First-principles data

We ran revPBE+D3 on full-Heusler Ni2HfSn (space group Fm-3m) and found that its lattice constant a is 6.194 Å. As measured, it has a = 6.237 Å (AlCu2Mn type, powder). We ran revPBE+D3 on AuGa2 (space group Fm-3m) and found that its volume is 18.7 Å³ per atom. Experiment gives AuGa2 (Fm-3m) a volume of 18.57 Å³/atom (diffraction).